Simulation summary

NbCrN2 [P3m1], in the unit cell of NbVN2
functional: r2SCAN
density of states N(E) averaged over approximately E_F ± 0.2 eV: 0.410 states/eV per atom
Fermi-surface average of v_F: 3.373 10⁵ m/s
spin polarization near E_F: 12.39 %
largest local spin magnetic moment μ_spin: 2.108 μ_B

Cs2S3 [Cmc2_1], biaxially strained by +1% in the (010) plane
functional: HSE06
theoretical energy band gap: 2.39 eV

ordered Mg0.5Cd0.5S0.5Se0.5 [R3m], uniaxial strain ∥ [0001]: +1.2%
functional: PBEsol
cell volume per atom: 25.5 A^3/atom

TiSn2S6 [P-3m1], +0.8% biaxial strain in the (0001) plane
functional: CHGNet 0.3.0+D3(BJ) (machine-learned potential)
cell volume per atom: 21.1 A^3/atom

ordered PbZr0.5Hf0.5O3 [R3m], uniaxial strain ∥ [0001]: -0.8%
functional: WC
hole eff. mass (directional harmonic avg.): 0.833 m_e

CdInAlO4 [R3m]
functional: MACE-MPA-0 (machine-learned potential)
Hill shear modulus: 42.13 GPa
isotropic Young's modulus in the Voigt–Reuss–Hill (VRH) scheme: 115.1 GPa
elastic stiffness coefficient c11: 198.5 GPa
elastic stiffness coefficient c12: 103.5 GPa
elastic stiffness coefficient c13: 107.8 GPa
elastic stiffness coefficient c33: 273.1 GPa

MgScSe2I [I-4m2]
functional: PBEsol
remark: without LO-TO splitting
maximum zone-center phonon frequency (no LO-TO splitting): 295 cm^-1

MnPd2Li [Fm-3m]
functional: MS2
total magnetic moment per atom: 1.14 μB/atom

C2Ge5Si5 [Pm]
functional: GFN1-xTB (tight binding)
remark: doubtful: it relaxed to a cell whose proportions differ from the given one's by over 8%
bulk modulus K: 84 GPa

ordered InAl0.5Ga0.5O3 [R3]
functional: SevenNet-0 (machine-learned potential)
Hill shear modulus: 67.84 GPa
isotropic Young's modulus in the Voigt–Reuss–Hill (VRH) scheme: 177.8 GPa
elastic stiffness coefficient c11: 296.8 GPa
elastic stiffness coefficient c12: 140.1 GPa
elastic stiffness coefficient c13: 89.20 GPa
elastic stiffness coefficient c33: 211.3 GPa

Mo [P6_3/mmc]
functional: PBE
cell volume per atom: 16.1 A^3/atom
experimental value: Mo (Im-3m): volume 15.57 Å³/atom (diffraction)

LiFeAsO4 [Pnma], in the unit cell of LiFePO4
functional: HSE06
total magnetic moment per atom: 0.57 μB/atom

GeSb2Se2Te2, sheet
functional: r²SCAN+rVV10
remark: doubtful
valence band maximum below the vacuum level: 6.07 eV

KCdBi [P4/nmm]
functional: PBEsol
formation enthalpy: -0.32 eV/atom

BaSr2VO5 [I4/mcm]
functional: PBE+U
cell volume per atom: 16.2 A^3/atom

ordered W0.5Mo0.5O3 [P2_1]
functional: PBEsol
remark: doubtful
m_e*: 0.50 m_e

Ti3Ag [Pm-3m], biaxially strained by +1% in the (001) plane
functional: EAM (force field)
strain energy: 0.635 meV/atom
direction-averaged in-plane stress σ_ip (positive for tension): 0.616 GPa

SnSi11 [P3m1]
functional: GFN1-xTB (tight binding)
Hill shear modulus: 38.88 GPa
isotropic Young's modulus in the Voigt–Reuss–Hill (VRH) scheme: 100.3 GPa
elastic stiffness coefficient c11: 134.8 GPa
elastic stiffness coefficient c12: 52.96 GPa
elastic stiffness coefficient c13: 46.43 GPa
elastic stiffness coefficient c33: 155.1 GPa

ordered GaP0.5As0.5 [P3m1], P3m1 site ordering, fraction of unlike pairs = 33%
functional: LDA
cell volume per atom: 20.8 A^3/atom

GaAs, biaxially strained by -1.2% in the (110) plane
functional: bond-order (force field)
strain energy: 3.060 meV/atom
direction-averaged in-plane stress σ_ip (positive for tension): -1.815 GPa

T′-phase Pr2CuO4, biaxially strained by +1.6% in the (001) plane
functional: PET-OMat-S (machine-learned potential)
cell volume per atom: 14.5 A^3/atom
experimental value: unstrained Pr2CuO4 (I4/mmm): volume 13.69 Å³/atom (diffraction)

wurtzite BeO [P6_3mc], +3.6% equibiaxial strain in (0001), other strain components zero
functional: r2SCAN
theoretical E_g^dir: 7.363 eV
experimental value: unstrained BeO (P63mc): band gap 10.6 eV

SeMoO6 [P4/mmm], at p = 7.5 GPa
functional: PET-MAD-S 1.6 (machine-learned potential)
cell volume per atom: 12.1 A^3/atom

Mg3PbS4 [Pm-3m]
functional: PET-OMat-S (machine-learned potential)
Hill shear modulus: 40.26 GPa
isotropic Young's modulus in the Voigt–Reuss–Hill (VRH) scheme: 99.86 GPa
elastic stiffness coefficient c11: 134.1 GPa
elastic stiffness coefficient c12: 28.98 GPa
elastic stiffness coefficient c44: 33.66 GPa

PbCdO2 [C2/m]
functional: rev-vdW-DF2
average nearest-neighbor distance at the 4-coordinate Pb site: 2.448 angstrom

NbP [Pnma]
functional: PBEsol
cell volume per atom: 15.8 A^3/atom

2H-WSe2
functional: optB88-vdW
cell volume per atom: 21.3 A^3/atom
experimental value: volume 20.15 Å³/atom (diffraction)

Zn2SbTaAs4 [Pmm2]
functional: MACE-MPA-0 (machine-learned potential)
lowest ω_opt(Γ) (< 0 if imaginary): 40.53 cm^-1

HfZrTi2O8 [P-4m2]
functional: r2SCAN
theoretical E_g^dir: 2.881 eV

Y2Se3 [Pnma], +1% biaxial strain in the (001) plane
functional: HSE06@PBE
theoretical E_g^dir: 1.187 eV

PdB [Pnma]
functional: TPSS
density of states N(E) averaged over approximately E_F ± 0.2 eV: 0.354 states/eV per atom

ordered SnS0.5Se0.5 [Pmn2_1]
functional: r²SCAN+rVV10
theoretical E_g^dir: 1.202 eV